First-principles data

1. Co2RhAl in P4/mmm: DFT (PBEsol) (remark: doubtful: the cell is unstable against strain in DFT) elastic constant C11 229.3 GPa, elastic constant C12 247.2 GPa, elastic constant C13 163.3 GPa, elastic constant C33 223.1 GPa, elastic constant C44 105.5 GPa
2. Ba2ScSbO6 in Fm-3m, on the lattice of Ba2GaSbO6: DFT-LDA calculated smallest direct gap 4.043 eV [experiment: unstrained Ba2ScSbO6 (Fm-3m): band gap 4.2 eV (powder, diffuse reflectance)]
3. trigonal Nb₂V in P3̄m1, No. 164: DFT (PBEsol) volume 16.1 Å³/atom
4. monoclinic Br₅ClGe₂Sr in Cm, No. 8: HSE06 hybrid DFT calculated band gap 3.37 eV